Computed values

* monoclinic GeBiSbTe4 (P2/m): PBE lattice constant a 7.543 Å, lattice constant b 4.341 Å, lattice constant c 13.65 Å, density 6.907 g/cm³, mean distance to the nearest neighbour 3.003 Å, β of the conventional cell 100.6 °
* Sn$_2$CdMgSe$_4$ (Cmmm), -1.6% [001] uniaxial strain: PBE lattice constant a 8.371 Å, lattice constant b 11.72 Å, lattice constant c 4.079 Å, density 5.724 g/cm³, mean distance to the nearest neighbour 2.896 Å, shortest distance from Mg to its first shell of neighbours 2.866 Å
* Al$_3$CuNiRu$_3$ (Amm2), +0.5% (001) biaxial strain: PBE lattice constant a 3.030 Å, lattice constant b 8.403 Å, lattice constant c 8.279 Å, density 7.977 g/cm³, mean distance to the nearest neighbour 2.554 Å, shortest distance from Ru to its first shell of neighbours 2.565 Å
* TaAlO$_4$ (Cmmm), at a pressure of 6 GPa: PBEsol lattice constant a 6.339 Å, lattice constant b 6.437 Å, lattice constant c 2.968 Å, density 7.456 g/cm³, mean distance to the nearest neighbour 1.922 Å, shortest distance from O to its first shell of neighbours 1.913 Å [measured: TaAlO4 (alumotantite, Pbcn) at ambient pressure: density 7.47 g/cm³]
* AlInSb2 (P-4m2), +1.5% uniaxial strain along [001]: LDA lattice constant a 4.428 Å, lattice constant c 6.374 Å, density 5.119 g/cm³, mean distance to the nearest neighbour 2.701 Å, shortest distance from Al to its first shell of neighbours 2.673 Å, longest distance from Al to its first shell of neighbours 2.673 Å
* wurtzite InAs: PBE lattice constant a 4.369 Å, lattice constant c 7.175 Å, density 5.313 g/cm³, mean distance to the nearest neighbour 2.678 Å, shortest distance from In to its first shell of neighbours 2.678 Å, longest distance from In to its first shell of neighbours 2.687 Å [measured: a = 4.274 Å (wurtzite); InAs (phase not stated): density 5.67 g/cm³ (single crystal, 4 K)]
* SnCuO$_2$ (P4mm): rev-vdW-DF2 lattice constant a 3.828 Å, lattice constant c 4.370 Å, density 5.557 g/cm³, mean distance to the nearest neighbour 2.025 Å, shortest distance from Cu to its first shell of neighbours 1.947 Å, longest distance from Cu to its first shell of neighbours 1.947 Å
* CuAg$_2$Mn$_9$O$_{16}$ (C222): PBE+U lattice constant a 8.449 Å, lattice constant b 9.296 Å, lattice constant c 8.426 Å
* La$_3$BePS$_4$ (P-43m): PBEsol lattice constant a 6.074 Å, density 4.335 g/cm³, mean distance to the nearest neighbour 2.448 Å, shortest distance from S to its first shell of neighbours 2.084 Å, longest distance from S to its first shell of neighbours 2.084 Å
* Zn$_5$S$_4$Se (Cm): r2SCAN lattice constant a 12.76 Å, lattice constant b 3.849 Å, lattice constant c 9.424 Å, density 4.404 g/cm³, mean distance to the nearest neighbour 2.342 Å, β of the conventional cell 119.5 °
* HfAl$_2$PbO$_6$ (I-42m), at a pressure of 10 GPa: PBEsol lattice constant a 5.122 Å, lattice constant c 7.524 Å, density 9.012 g/cm³, mean distance to the nearest neighbour 1.970 Å, shortest distance from O to its first shell of neighbours 1.881 Å, longest distance from O to its first shell of neighbours 2.097 Å
* Mg$_4$SeTe$_3$ (P3m1): PBE lattice constant a 4.521 Å, lattice constant c 14.68 Å, density 3.572 g/cm³, mean distance to the nearest neighbour 2.728 Å, shortest distance from Se to its first shell of neighbours 2.591 Å, longest distance from Se to its first shell of neighbours 2.693 Å
* ReMo$_2$WS$_8$ (Cm), -1.5% [010] uniaxial strain: r²SCAN+D3(BJ) lattice constant a 25.34 Å, lattice constant b 3.116 Å, lattice constant c 5.522 Å, density 6.388 g/cm³, mean distance to the nearest neighbour 2.388 Å, shortest distance from Re to its first shell of neighbours 2.366 Å
* Al$_2$Ga$_2$Sb$_3$As (R3m), -0.5% (11-20) biaxial strain: PBE lattice constant a 4.322 Å, lattice constant c 41.80 Å, density 4.649 g/cm³, mean distance to the nearest neighbour 2.606 Å, shortest distance from Ga to its first shell of neighbours 2.492 Å, longest distance from Ga to its first shell of neighbours 2.670 Å
* AuCu2 (P-3m1), -1% uniaxial strain along [0001]: LDA lattice constant a 2.728 Å, lattice constant c 6.141 Å, density 13.59 g/cm³, mean distance to the nearest neighbour 2.507 Å, shortest distance from Cu to its first shell of neighbours 2.430 Å, longest distance from Cu to its first shell of neighbours 2.728 Å
* NbGaO$_4$ (C2/m), +0.75% (010) biaxial strain: PBEsol lattice constant a 12.63 Å, lattice constant b 3.766 Å, lattice constant c 6.663 Å, density 4.993 g/cm³, mean distance to the nearest neighbour 1.886 Å, shortest distance from O to its first shell of neighbours 1.802 Å [measured: NbGaO4 (C2/m): a = 12.66, b = 3.792, c = 6.615 Å (diffraction, on the paper's own axes)]
* PbTlClI$_2$ (P4/mmm), at a pressure of 3 GPa: PBEsol lattice constant a 5.994 Å, lattice constant c 5.281 Å, density 6.133 g/cm³, mean distance to the nearest neighbour 3.054 Å, shortest distance from Pb to its first shell of neighbours 2.641 Å, longest distance from Pb to its first shell of neighbours 2.641 Å
* 8H-SiC (P6$_3$mc): PBE lattice constant a 3.100 Å, lattice constant c 20.27 Å, density 3.156 g/cm³, mean distance to the nearest neighbour 1.898 Å, shortest distance from C to its first shell of neighbours 1.898 Å, longest distance from C to its first shell of neighbours 1.906 Å [measured: a = 3.079, c = 20.147 Å (8H); SiC (6H, P63mc): density 3.217 g/cm³ (X-ray)]
* Pd4Se (P-421c), +0.5% uniaxial strain along [001]: r2SCAN lattice constant a 5.267 Å, lattice constant c 5.725 Å, density 10.55 g/cm³, mean distance to the nearest neighbour 2.469 Å, shortest distance from Pd to its first shell of neighbours 2.469 Å, longest distance from Pd to its first shell of neighbours 3.132 Å [measured: unstrained Pd4Se (P-421c): density 10.74 g/cm³ (pycnometry); unstrained Pd4Se (tetragonal, P-421c): a = 5.232, c = 5.647 Å]
* MoWS$_4$ (P-6m2), +3% (0001) biaxial strain: PBE+D3(BJ) lattice constant a 3.245 Å, lattice constant c 11.99 Å, density 6.197 g/cm³, mean distance to the nearest neighbour 2.424 Å, shortest distance from W to its first shell of neighbours 2.427 Å, longest distance from W to its first shell of neighbours 2.427 Å
* Bi$_6$Te$_5$Se (P3m1), -2% (0001) biaxial strain: PBE+D3(BJ) lattice constant a 4.300 Å, lattice constant c 24.19 Å, density 8.446 g/cm³, mean distance to the nearest neighbour 3.066 Å, shortest distance from Bi to its first shell of neighbours 3.033 Å, longest distance from Bi to its first shell of neighbours 3.231 Å
* In$_2$CuLiSe$_4$ (I-4), -1.5% (001) biaxial strain: PBEsol lattice constant a 5.743 Å, lattice constant c 11.94 Å, density 5.197 g/cm³, mean distance to the nearest neighbour 2.459 Å, shortest distance from In to its first shell of neighbours 2.598 Å, longest distance from In to its first shell of neighbours 2.599 Å
* AgGdS$_2$ (R3m): PBE lattice constant a 4.422 Å, lattice constant c 19.11 Å, density 5.068 g/cm³, mean distance to the nearest neighbour 2.581 Å, shortest distance from Ag to its first shell of neighbours 2.561 Å, longest distance from Ag to its first shell of neighbours 2.822 Å
* monoclinic Li$_2$CO$_3$, -0.75% (100) biaxial strain: PBE lattice constant a 8.393 Å, lattice constant b 4.978 Å, lattice constant c 6.272 Å, density 2.046 g/cm³, mean distance to the nearest neighbour 1.497 Å, shortest distance from Li to its first shell of neighbours 1.901 Å [measured: Li2CO3 (C2/c): a = 8.345, b = 4.975, c = 6.16 Å (4 K, neutron powder diffraction, on the paper's own axes); unstrained Li2CO3 (C2/c): density 2.111 g/cm³ (given as specific gravity)]
* NiTiSi$_4$ (Amm2), at a pressure of 4 GPa: PBE lattice constant a 3.590 Å, lattice constant b 3.524 Å, lattice constant c 12.42 Å, density 4.628 g/cm³, mean distance to the nearest neighbour 2.456 Å
* BaCaZr2O6 (P4/mmm): PBE lattice constant a 5.924 Å, lattice constant c 4.183 Å, density 5.155 g/cm³, mean distance to the nearest neighbour 2.264 Å
* rhombohedral TiBaO$_3$ (R3m), +1% [0001] uniaxial strain: PBE lattice constant a 5.744 Å, lattice constant c 7.168 Å, density 5.672 g/cm³, mean distance to the nearest neighbour 2.056 Å, shortest distance from O to its first shell of neighbours 1.867 Å, longest distance from O to its first shell of neighbours 1.867 Å [measured: unstrained TiBaO3 (R3m): a = 5.655, c = 6.953 Å (diffraction); unstrained TiBaO3 (tetragonal, P4mm): density 6.02 g/cm³ (calculated from crystal structure)]
* RuVSr$_2$O$_6$ (P-1): PBE+U lattice constant a 5.551 Å, lattice constant b 5.551 Å, lattice constant c 5.560 Å
* Mo$_2$Eu$_4$LuB$_7$ (Cmmm): PBE+U lattice constant a 8.321 Å, lattice constant b 15.56 Å, lattice constant c 3.888 Å
* AgMn$_3$N (P-4m2): PBE lattice constant a 4.009 Å, lattice constant c 3.884 Å, density 7.625 g/cm³, mean distance to the nearest neighbour 2.126 Å
* SnNbSr$_2$O$_6$ (P4/mmm), at a pressure of 12 GPa: PBEsol lattice constant a 5.616 Å, lattice constant c 3.957 Å, density 6.423 g/cm³, mean distance to the nearest neighbour 2.145 Å
* TiHfSn$_2$O$_6$ (I4mm): PBEsol lattice constant a 5.593 Å, lattice constant c 8.438 Å, density 7.043 g/cm³, mean distance to the nearest neighbour 2.011 Å